As measured, unstrained BN (cubic) has a static permittivity of 7.1 (polycrystal, 298 K, hot-pressed compact of crystallites, infrared reflectivity oscillator analysis). w-BN (space group P63mc) (+3% uniaxial strain along [0001], other dimensions held) was studied in PBEsol+D3(BJ), where its total (electronic + ionic) dielectric constant equals 7.0. In experiments on unstrained GaP (F-43m), the static permittivity is 10.7 (table mostly at 300 K). Within PBEsol, hexagonal gallium phosphide (under uniaxial strain of +1% in the [11-20] direction, other dimensions fixed) (remark: doubtful) is found to have a total (electronic + ionic) dielectric constant of 12.4. Within PBEsol, NaBrF (space group I4/mmm) (remark: doubtful) is found to have a total (electronic + ionic) dielectric constant of 9.7. When unstrained HfS2 (CdI2 type, P-3m1) is measured, the static permittivity is 23.1 (in the basal plane, 298 K, from oscillator fit to reflectance, infrared reflectance). 1T-hafnium disulfide ((0001) plane strained biaxially by -0.8%) was studied in PBE+D3(BJ), where its total (electronic + ionic) dielectric constant equals 30.3. Within PBE, ZnMgO2 (space group R3m) (at 3 GPa) is found to have a total (electronic + ionic) dielectric constant of 7.5. Measurements on Ge3N4 (phase not stated) find a static permittivity of 6.5 (film). phenacite-type germanium nitride was studied in PBEsol, where its total (electronic + ionic) dielectric constant equals 10.1. Within PBE, Al6ZnSiN8 (space group Pm) (under biaxial strain of +1.5% in the (010) plane, other dimensions fixed) is found to have a total (electronic + ionic) dielectric constant of 9.6. As measured, unstrained ZnTe (cubic, F-43m) has a static permittivity of 10.4 (300 K). Within PBEsol, zinc telluride (ZnTe) (space group F-43m) (under biaxial strain of +3% in the (001) plane, other dimensions fixed) (remark: doubtful) is found to have a total (electronic + ionic) dielectric constant of 12.4. Within PBE+D3(BJ), WAu2S4 (space group P-42m) (remark: doubtful) is found to have a total (electronic + ionic) dielectric constant of 7.7. Within PBEsol, SnGeO4 (space group I41md) ((001) plane strained biaxially by -1.5%) (remark: doubtful) is found to have a total (electronic + ionic) dielectric constant of 14.8. cryolite-type ScNa3Cl6 (under biaxial strain of -2.4% in the (001) plane, other dimensions fixed) was studied in PBE, where its total (electronic + ionic) dielectric constant equals 10.8. Measurements on unstrained SrO (Fm-3m) find a static permittivity of 13.3 (273 K, dielectric measurement at 2 MHz). Within PBEsol, rock-salt strontium oxide (space group Fm-3m) (ε_[001] = -1%, uniaxial) is found to have a total (electronic + ionic) dielectric constant of 19.1. CdMgS2 (space group R3m) ((10-10) plane strained biaxially by -1.5%) was studied in PBEsol, where its total (electronic + ionic) dielectric constant equals 7.9. When PbTiO3 (P4mm) is measured, the static permittivity is 200 (ceramic, approximate). Within PBE, tetragonal PbTiO3 (space group P4mm) is found to have a total (electronic + ionic) dielectric constant of 32.9. GeSiO4 (space group Cmmm) (ε_[100] = +2.4%, uniaxial) was studied in PBEsol, where its total (electronic + ionic) dielectric constant equals 13.5. MgZn3O4 (space group R3m) was studied in PBEsol (remark: doubtful), where its total (electronic + ionic) dielectric constant equals 8.9. Within PBE+D3(BJ), aluminium chloride (AlCl3) (space group C2/m) (under biaxial strain of +2% in the (001) plane, other dimensions fixed) is found to have a total (electronic + ionic) dielectric constant of 5.7. Within PBE, In2AlScN4 (space group P2/m) ((001) plane strained biaxially by +1%) (remark: doubtful) is found to have a total (electronic + ionic) dielectric constant of 61.5. In experiments on CsF (Fm-3m), the static permittivity is 8.08 (NaCl structure, 300 K). rock-salt cesium fluoride (space group Fm-3m) was studied in LDA, where its total (electronic + ionic) dielectric constant equals 8.6. ScAl2N3 (space group P63mc) (+1.12% shear strain between [1-100] and [11-20]) was studied in r2SCAN, where its total (electronic + ionic) dielectric constant equals 10.1. Within PBE, cristobalite-type boron phosphate (space group I-4) (under uniaxial strain of -1.5% in the [110] direction, other dimensions fixed) is found to have a total (electronic + ionic) dielectric constant of 4.9. As measured, Ti0.5Si0.5O2 (alloy) has a static permittivity of 23 (sol-gel film calcined at 600 C, 0.5 kHz to 13 MHz, approximate). titanium orthosilicate (TiSiO4) (space group Cmmm) was studied in PBEsol (remark: doubtful), where its total (electronic + ionic) dielectric constant equals 103.2. CaSr2F6 (space group Immm) ((001) plane strained biaxially by +1.2%) was studied in PBEsol, where its total (electronic + ionic) dielectric constant equals 8.3. AlScCu2O4 (space group P2/m) was studied in PBEsol, where its total (electronic + ionic) dielectric constant equals 12.2. Within PBEsol, ZnSrNF (space group P4/nmm) is found to have a total (electronic + ionic) dielectric constant of 32.7. Within PBE, Mg2Cl3Br (space group P-6m2) is found to have a total (electronic + ionic) dielectric constant of 8.1. In experiments on unstrained Na2MoO4 (Fd-3m), the static permittivity is 4.1 (ceramic, microwave, 13.394 GHz). Na2MoO4 (space group Fd-3m) (+1% uniaxial strain along [001]) was studied in r2SCAN, where its total (electronic + ionic) dielectric constant equals 6.0. Measurements on unstrained RbCl (Fm-3m) find a static permittivity of 5 (at 2 MHz). B1 rubidium chloride ((001) plane strained biaxially by +1.5%) was studied in PBEsol, where its total (electronic + ionic) dielectric constant equals 5.7. As measured, SrCl2 (Fm-3m) has a static permittivity of 9.19 (298 K). strontium chloride (SrCl2) (space group Pnnm) was studied in PBEsol (remark: doubtful: the cell may not be fully relaxed), where its total (electronic + ionic) dielectric constant equals 7.2. InPS4 (space group I-4) (ε_[100] = +3%, uniaxial) was studied in PBE, where its total (electronic + ionic) dielectric constant equals 9.0. Measurements on unstrained AlN (wurtzite, P63mc) find a static permittivity of 8.5 (300 K). Within r2SCAN, 2H-aluminum nitride (under biaxial strain of +3% in the (0001) plane, other dimensions fixed) is found to have a total (electronic + ionic) dielectric constant of 8.9. Within PBEsol, calcium phosphide (Ca3P2) (space group P-3m1) (ε_[11-20] = -1%, uniaxial) is found to have a total (electronic + ionic) dielectric constant of 16.5.